- Pt3Bi4Te2 [P31m]: r2SCAN+D4 bulk modulus 50 GPa
- Hf2N [P-3m1]: r2SCAN modulus of elasticity in shear 111 GPa, Young's modulus of elasticity 279 GPa
- tetragonal CdTl₂SiTe₄ [I-42m, no. 121]: HSE06 calculated minimum vertical gap between the valence and conduction bands 1.06 eV, calculated E_g^SOC 0.83 eV
- TaCo2Al5 [I4/mmm]: r2SCAN volume per atom 13.4 Å³/atom
- monoclinic Al₂₂Mg₇O₄₀ [Cm, no. 8]: r2SCAN calculated E_gap 3.67 eV
- cubic Cs3AlF6 [Fm-3m]: r2SCAN+rVV10 volumetric mass density 4.62 g/cc, E_hull (compound itself excluded from the hull) 11 meV atom⁻¹, E_coh per atom 4.60 eV/atom
- InNbO4 [P2/c]: G0W0 with spin-orbit coupling calculated E_gap 5.09 eV
- hexagonal SiP₂O₇ [P6₃/m, no. 176]: HSE06 volume per atom 11.7 Å³/atom; vs experiment: SiP2O7 (P21/c): volume = 11.01 Å³/atom (diffraction)
- trigonal Fe₄K₂O₇ [P-31m, no. 162]: r2SCAN+U calculated E_gap 2.33 eV; vs experiment: optical gap = 1.44 eV (hexagonal, powder, from absorption edge wavelength, diffuse reflectance)
- Mn2TiS6 [P-3m1]: HSE06 calculated E_gap 0.46 eV
- orthorhombic Zn₂Au₄Y₃ [Amm2, no. 38], metal: Y: r2SCAN lower limit of the electrochemical stability window vs. Y 0.36 V, specific capacity for the first step of reduction by yttrium 31 mAh/g, oxidation potential vs. Y metal 0.47 V, specific capacity for yttrium removal in the first oxidation step 48 mAh/g
- orthorhombic Y₆O [Pnma, no. 62]: r2SCAN modulus of elasticity in shear 29 GPa, Young's modulus of elasticity 73 GPa
- tetragonal CdBaCl₄ [P4/nbm, no. 125]: r2SCAN+rVV10 magnetic moment per atom 0.00 Bohr magnetons per atom
- rock-salt AlN, Zn_Al center: r2SCAN, against HSE06's band edges E_A − E_V 0.57 eV, trap depth of the deepest defect level, relative to the nearest band edge 0.57 eV
- hexagonal SnGaSr [P6₃/mmc, no. 194], (0001) surface: PBEsol specific surface energy 0.79 J/m2
- orthorhombic PtMo [Pmma, no. 51]: r2SCAN+rVV10 modulus of elasticity in shear 155 GPa, Young's modulus of elasticity 398 GPa